When HfPtAl [P-62c] is calculated with DFT-r2SCAN, the formation enthalpy is -1.1 eV atom⁻¹.

When In2AlSb3 [Imm2] is calculated with r²SCAN+rVV10, the formation enthalpy is -0.2 eV atom⁻¹.

When Mn3Al5 [I4/mmm] is calculated with DFT-r2SCAN, the formation enthalpy is -0.3 eV atom⁻¹.

When defect chalcopyrite ZnAl2Te4 is calculated with r²SCAN+rVV10, the formation enthalpy is -0.6 eV atom⁻¹.

When HfTi3O8 [P2/c] is calculated with r²SCAN+U, the formation enthalpy is -3.4 eV atom⁻¹.

When bridgmanite (MgSiO3) is calculated with r²SCAN+U, the formation enthalpy is -3.0 eV atom⁻¹. Experiment gives MgSiO3 (Pnma) a formation enthalpy of -1445.1 kJ/mol (perovskite (orthorhombic), 298 K).

We ran DFT-r2SCAN on AgO [P21/c] and found that its formation enthalpy is -0.2 eV atom⁻¹. Measurements on AgO (P21/c) find a formation enthalpy of -5.8 kcal/mol for Ag2O2 (298 K).

When TiPtAl [P63/mmc] is calculated with DFT-r2SCAN, the formation enthalpy is -1.0 eV atom⁻¹.

We ran DFT-r2SCAN on CaHg8 [I4/mmm] and found that its formation enthalpy is -0.2 eV atom⁻¹.

We ran r²SCAN+rVV10 on LiMgSbO4 [Imma] (non-spin-polarized) and found that its formation enthalpy is -2.2 eV atom⁻¹.

We ran DFT-r2SCAN on τ1-Fe3Al3Si2 and found that its formation enthalpy is -0.2 eV atom⁻¹.

We ran DFT-r2SCAN on CdIn2GeAs4 [I-42m] and found that its formation enthalpy is -0.3 eV atom⁻¹.

We ran DFT-r2SCAN on wurtzite-stannite Cu2HgSiS4 and found that its formation enthalpy is -0.5 eV atom⁻¹.

When Sr9Cu2Zn4O14 [C2/m] is calculated with DFT-HSE06, the formation enthalpy is -2.2 eV atom⁻¹.

We ran DFT-r2SCAN on MAB phase Mn2AlB2 and found that its formation enthalpy is -0.4 eV atom⁻¹.

We ran DFT-r2SCAN on CaMg2Cu2 [C2/m] and found that its formation enthalpy is -0.1 eV atom⁻¹.

We ran DFT-r2SCAN on Dy2FeCo3 [R-3m] and found that its formation enthalpy is -0.1 eV atom⁻¹.

We ran r²SCAN+U on Al2VO5 [C2/c] and found that its formation enthalpy is -2.7 eV atom⁻¹.

We ran r²SCAN+rVV10 on Ag2BeSnSe4 [I-42m] and found that its formation enthalpy is -0.4 eV atom⁻¹.

We ran DFT-r2SCAN on Ag4(SO4)Te [P213] and found that its formation enthalpy is -0.8 eV atom⁻¹.

We ran r²SCAN+rVV10 on Ba8P5H [I-4] and found that its formation enthalpy is -1.2 eV atom⁻¹.

When Sr2NdMn3O9 [C2/c] is calculated with DFT-r2SCAN, the formation enthalpy is -2.7 eV atom⁻¹.

When Sc4CS3 [I4/mmm] is calculated with DFT-r2SCAN, the formation enthalpy is -1.8 eV atom⁻¹.

When BN [P63/mmc] is calculated with DFT-r2SCAN, the formation enthalpy is -1.4 eV atom⁻¹. Experiment gives it a formation enthalpy of -250 kJ/mol, or -1.3 eV/atom (298 K, NIST-JANAF thermochemical tables).